Computed values

Cd5ZnSSe5 (R3, rhombohedral), ε_biax = -1% in the (0001) plane by HSE12s => volume 27 Å³ per atom
In2Te5 (I4/m, tetragonal), ε_biax = -3% in the (001) plane by DFT-PBEsol => energy relative to the unstrained cell 10.08 meV/atom, mean in-plane stress, positive in tension -1.839 GPa
Ga5C3N (P63mc, hexagonal), constrained to the Al5C3N lattice by evGW0@r2SCAN => calculated band gap 1.6 eV
MgAlGaSnAs4 (I-4, tetragonal), under 3 GPa by MACE-MPA-0 (machine-learned potential) => lowest optical phonon at the zone centre (negative if imaginary) 67.05 cm⁻¹
ZnSc2InN (P4/mmm, tetragonal), constrained to the MgSc2InN lattice by DFT (LDA) => density of states within about 0.2 eV of the Fermi level 0.382 states/eV per atom
Cu2Zn3 (R-3m, rhombohedral), constrained to the Pd2Zn3 lattice by HISS => calculated band gap 0.0 eV
Ta2SiC (R-3m, rhombohedral) by r2SCAN+D3(BJ) => energy of formation -0.4 eV per atom
SrCuSi (P63/mmc) by PET-OMAD-S (machine-learned potential) => volume 22 Å³ per atom
SiP (R-3m, rhombohedral) by TM => calculated band gap 0.5 eV [experimental value: SiP (Cmc21): band gap 1.71 eV]
Hf2ZrRh (P4/mmm), -1.6% uniaxial strain along [110] by DFT (r2SCAN) => volume 20 Å³ per atom
ZnTa2N4 (Fd-3m, cubic) by MACE-MPA-0 (machine-learned potential) => longitudinal speed of sound in a polycrystal 5.698 km/s, transverse speed of sound in a polycrystal 3.141 km/s, elastic Debye temperature 455.0 K
CaHgBr2 (R-3m, rhombohedral) by DFT (LDA) => hole mass (harmonic mean over directions) 1.197 m_e, elastic constant C11 23.75 GPa, elastic constant C12 6.34 GPa, elastic constant C13 3.72 GPa, elastic constant C33 22.19 GPa
SrO (P63/mmc, hexagonal), constrained to the BaO lattice by DFT (LDA) (remark: without LO-TO splitting) => top optical phonon 260 cm⁻¹ [experimental value: unstrained SrO (Fm-3m): highest zone-centre phonon 224.2 cm⁻¹ (TO mode)]
wolframite-type ScNbO4 by TASK => calculated band gap 4.4 eV [experimental value: band gap 4.8 eV (monoclinic wolframite-type, powder, UV-vis diffuse reflectance)]
YZrGe (P4/nmm, tetragonal) by PET-OMAD-S (machine-learned potential) => elastic constant C44 47.60 GPa, Poisson's ratio (Hill average) 0.281, longitudinal speed of sound in a polycrystal 4.622 km/s, transverse speed of sound in a polycrystal 2.550 km/s, elastic Debye temperature 300.6 K
MgZn3S2Te2 (Pm) by PET-OMAD-S (machine-learned potential) => shear modulus (Hill average) 22.27 GPa, Young's modulus (Hill average) 58.70 GPa, Poisson's ratio (Hill average) 0.318, longitudinal speed of sound in a polycrystal 4.248 km/s, transverse speed of sound in a polycrystal 2.194 km/s, elastic Debye temperature 252.8 K
BaIn2P2 (P63/mmc, hexagonal) by DFT (r2SCAN) (remark: without LO-TO splitting) => top optical phonon 271 cm⁻¹
Sr2Sn (Fm-3m, cubic) by DFT-PBEsol => hole mass (harmonic mean over directions) 0.445 m_e, shear modulus (Hill average) 16.29 GPa, Young's modulus (Hill average) 40.69 GPa, elastic constant C11 55.09 GPa, elastic constant C12 12.91 GPa
Sc3RuLi2 (P4/mmm, tetragonal) by hybrid DFT (HSE06) => calculated band gap 0.0 eV
Ga3AlPAs3 (Amm2, orthorhombic), ε_biax = +0.75% in the (001) plane by MS-B86bl => calculated smallest direct gap 1.024 eV
ZnCd2 (Fm-3m), on the lattice of ZnSn2 by DFT-PBEsol (remark: doubtful: two programs disagree under PBEsol) => electron-phonon coupling constant λ 0.787
MgIn2P2 (R-3m, rhombohedral) by PET-OMat-S (machine-learned potential) => elastic constant C44 18.44 GPa, Poisson's ratio (Hill average) 0.293, longitudinal speed of sound in a polycrystal 4.459 km/s, transverse speed of sound in a polycrystal 2.414 km/s, elastic Debye temperature 280.6 K
Ga (R-3m, rhombohedral) by DFT (LDA) => volume 21 Å³ per atom [experimental value: Ga (Cmcm): volume 18.63 Å³/atom (220 K, diffraction)]
Ti6In2P (P-62m, hexagonal) by HISS => density of states within about 0.2 eV of the Fermi level 0.377 states/eV per atom
SrYAgS2Se (Cmcm, orthorhombic) by DFT-PBEsol => static permittivity 19
MgCd2S3 (P-3m1), -1.5% biaxial strain in the (0001) plane, other dimensions held by DFT (r2SCAN) => energy relative to the unstrained cell 5.984 meV/atom, mean in-plane stress, positive in tension -3.081 GPa
Mg2NiCu3 (R-3m) by EAM (force field) => elastic constant C44 36.21 GPa, Poisson's ratio (Hill average) 0.346, longitudinal speed of sound in a polycrystal 5.487 km/s, transverse speed of sound in a polycrystal 2.664 km/s, elastic Debye temperature 360.5 K
Rb2O (R-3m) by DFT (r2SCAN) (remark: doubtful: it includes the strain energy of another functional's geometry) => energy relative to the Fm-3m structure 40.65 meV/atom
Li2Al2Se3Te (C2, monoclinic) by DFT-PBEsol => hole mass (harmonic mean over directions) 0.526 m_e, shear modulus (Hill average) 15.81 GPa, Young's modulus (Hill average) 41.42 GPa, Poisson's ratio (Hill average) 0.310, longitudinal speed of sound in a polycrystal 3.951 km/s
In3Al2AsSb4 (R3m) by BEEF-vdW => lowest optical phonon at the zone centre (negative if imaginary) 23.79 cm⁻¹
BaHgPH (P4/nmm, tetragonal) by DFT-PBEsol => density 7.296 g/cm³, mean distance to the nearest neighbour 2.666 Å, lattice constant a 4.376 Å, lattice constant c 8.792 Å, mean distance from the P site to its 4 nearest neighbours 2.725 Å
ThCr2Si2-type BaRu2As2 (I4/mmm) by hybrid DFT (HSE06) => density of states within about 0.2 eV of the Fermi level 0.253 states/eV per atom